First-principles data

## BO [R-3m, no. 166]
DFT-HSE06 results
calculated band-gap energy: 5.02 eV

## CoGeSb [P21/c], (011) surface
DFT-r2SCAN results
workfunction: 4.67 eV

## ScHf2Ge4VSe12 [C2, no. 5]
r²SCAN+rVV10 results
ΔHf: -0.89 eV atom⁻¹

## Ni3Ga3Al [R3m, no. 160]
DFT-r2SCAN results
total magnetic moment per atom: 0.00 μB/atom

## SiC [P-6m2, no. 187]
DFT-r2SCAN results
total magnetic moment per atom: 0.00 μB/atom

## Ac4Sc3O10 [P21/c, no. 14]
DFT-r2SCAN results
theoretical density: 7.97 g/cm^3
energy above the lowest-energy combination of other phases: 65 meV/atom
cohesive energy Ec: 6.86 eV atom⁻¹
D(EF): 0.07 per eV per atom

## ZnSnP2 [P-3m1, no. 164], (0001) surface plane
DFT-PBEsol results
surface formation energy: 0.18 J/m²

## Li25Zr12CN23 [Cm, no. 8], neutral N vacancy (V_N), nitrogen-rich environment
DFT-r2SCAN results
energy of formation: 4.14 eV

## PdGeS [Pca21, no. 29]
DFT-r2SCAN results
ΔHf: -0.49 eV atom⁻¹

## Ir2(SO4)3 [Ia-3d, no. 230], (100) surface plane
DFT-r2SCAN results
workfunction: 6.51 eV

## KCu6O8 [P42/nmc, no. 137]
DFT-r2SCAN results
remark: the magnetic order is undecided
maximum local magnetic moment: 0.42 μ_B
magnetization: 0.00 T
abs(P(EF)): 0.00 %
E(lowest non-FM order) − E(FM): -1 meV per magnetic atom

## Dy5AsS5 [C2/m, no. 12]
DFT-r2SCAN results
remark: 4f moments left out
total magnetic moment per atom: 0.00 μB/atom

## Zr3O [P6322, no. 182]
DFT-r2SCAN results
degree of elongation of the equilibrium particle shape: 1.06
equilibrium morphology flatness: 1
surface energy weighted by Wulff facet area fractions: 1.82 J/m²
E_form (5 nm NP): -1.256 eV atom⁻¹
sphericity of the Wulff shape: 0.95

## Ba3V6O17(O2) [P1, no. 1]
DFT-r2SCAN results
ΔHf: -2.70 eV atom⁻¹

## Sr2La2Mg2TaSbO12 [P21, no. 4]
DFT-HSE06 results
integrated molar absorption coefficient of the strongest IR line at the HSE06 level: 1136 km/mol per formula unit
total IR intensity per unit volume (HSE06): 64.20 km/mol per Å³
fraction of the total IR intensity in the strongest line (HSE06): 7 %
highest Γ-point phonon frequency without LO–TO splitting (HSE06): 800 cm^-1

## TlAgZnGeS4 [I-4, no. 82]
r²SCAN+rVV10 results
shear modulus: 13 GPa
Young's modulus of elasticity: 35 GPa

## RbBa6SrBi3Te3 [R3], (3-2-12) surface
r²SCAN+rVV10 results
remark: may be polar
surface formation energy: 0.58 J/m²

## Pt2GaSi [Pmn21], (101) surface, slab: large
the study of adsorption in BEEF-vdW (on RPBE's structures) results
σ_BEEF-vdW(ΔE_ads(O)): 0.19 eV
BEEF-vdW uncertainty in the adsorption energy of CO: 0.13 eV
Bayesian error estimate (BEEF-vdW) for the difference in oxygen and CO adsorption energies: 0.27 eV

## α-AgSbS2 [C2/c, no. 15]
r²SCAN+rVV10 results
atomic volume: 23.2 A^3/atom
measured: volume = 23.17 Å³/atom (diffraction)

## CuBe2GaTe4 [Pmn21]
r²SCAN+rVV10 results
atomic volume: 24.6 A^3/atom

## CaUSb2 [R-3m, no. 166]
DFT-r2SCAN results
atomic volume: 32.0 A^3/atom

## Li2CaAl2O2N2 [P42/m, no. 84], (120) surface plane
DFT-r2SCAN results
surface formation energy: 1.17 J/m²

## MgAlSi10BO24 [P1, no. 1]
DFT-r2SCAN results
ΔHf: -2.91 eV atom⁻¹

## Pb4Bi5Te5 [Imm2, no. 44], (141) surface plane
r²SCAN+rVV10 results
surface formation energy: 0.40 J/m²

## Ca5Si2O8F2 [P21/c, no. 14]
DFT-r2SCAN results
calculated band-gap energy: 5.40 eV

## MgSc2SnN4 [I4/mmm, no. 139]
DFT-r2SCAN results
shear modulus: 145 GPa
Young's modulus of elasticity: 349 GPa

## GdCu11AlNb3O16 [P1, no. 1]
DFT-r2SCAN results
remark: the magnetic order is undecided
total magnetic moment per atom: 0.22 μB/atom

## La2Bi4Al3Ir3O18 [P-3, no. 147]
DFT-r2SCAN results
ΔHf: -2.02 eV atom⁻¹

## Sc2WO6 [P321, no. 150]
DFT-r2SCAN results
atomic volume: 11.7 A^3/atom

## Cs2HgBe11NiHf12Te12 [P1]
r²SCAN+rVV10 results
theoretical density: 7.63 g/cm^3
energy above the lowest-energy combination of other phases: 21 meV/atom
cohesive energy Ec: 4.79 eV atom⁻¹
D(EF): 0.21 per eV per atom

## PbSc2O4 [Pnma]
DFT-r2SCAN results
total magnetic moment per atom: 0.00 μB/atom

## BaCa2H6 [P4/nmm]
DFT-r2SCAN results
theoretical density: 2.77 g/cm^3
cohesive energy Ec: 2.88 eV atom⁻¹